Simulation summary

When La₂VAlO₆ (lanthanum vanadium aluminum oxide) (P4/mmm, no. 123) is calculated with MACE-MPA-0 (machine-learned potential), the atomic volume is 12 A^3/atom.
When Mg₄CdZnAs₄ (magnesium cadmium zinc arsenide) (Pm, no. 6) ((100) plane strained biaxially by -0.5%) is calculated with PET-OMat-S+D3(BJ) (machine-learned potential), the atomic volume is 20 A^3/atom.
When BaPbTi₂O₆ (barium lead titanium oxide) (Amm2, no. 38) is calculated with DFT (PBE), the atomic volume is 13 A^3/atom.
Experimentally, TlTe (P42/nmc) has a volume of 31.97 Å³/atom (diffraction). We ran DFT-LDA on TlTe (thallium monotelluride) (I4/mcm, no. 140) and found that its atomic volume is 30 A^3/atom.
We ran PET-OMat-S (machine-learned potential) on NiAl₃ (nickel trialuminide) (P6̄m2, no. 187) and found that its atomic volume is 14 A^3/atom.
We ran DFT-LDA on intermetallic Cr₂AlBi (P2₁, no. 4) and found that its atomic volume is 15 A^3/atom.
When ordered Mg₀.₅Zn₀.₅O (C2/m, no. 12) is calculated with PBE+D3(BJ), the atomic volume is 13 A^3/atom.
We ran DFT (PBEsol) on intermetallic Co₂Rh (I4/mcm, no. 140) and found that its atomic volume is 13 A^3/atom.
We ran DFT (PBEsol) on In₃AlPAs₃ (P3m1, no. 156) and found that its atomic volume is 26 A^3/atom.
When ordered InSe₀.₇₅S₀.₂₅ (P3m1, no. 156) is calculated with PBE+D3(BJ), the atomic volume is 28 A^3/atom.
In the lab, unstrained MnPt (P4/mmm) shows a volume of 14.66 Å³/atom (diffraction). When CuAu-I-type platinum manganese ((001) plane strained biaxially by +1%) is calculated with PET-OMat-S (machine-learned potential) (remark: doubtful: it relaxed to a cell whose proportions differ from the given one's by over 8%), the atomic volume is 15 A^3/atom.
When NiPtGeSi (Pmn2₁, no. 31) is calculated with DFT (PBEsol), the atomic volume is 14 A^3/atom.
In experiments on Mg (P63/mmc), the volume is 23.79 Å³/atom (diffraction). When Mg (Im-3m) is calculated with DFT-LDA, the atomic volume is 21 A^3/atom.
We ran DFT (PBE) on LuNbO4 (P-4m2) and found that its atomic volume is 12 A^3/atom.
Experiment gives Fe3Pd (Pm-3m) a volume of 13.91 Å³/atom (diffraction). When L12-ordered Fe₃Pd (non-spin-polarized) is calculated with DFT (PBEsol), the atomic volume is 11 A^3/atom.
In the lab, ZnS (P63mc) shows a volume of 19.81 Å³/atom (4-layer polytype, diffraction). We ran PET-OMat-S (machine-learned potential) on 4H-zinc sulfide (initial space group P63mc) and found that its atomic volume is 20 A^3/atom.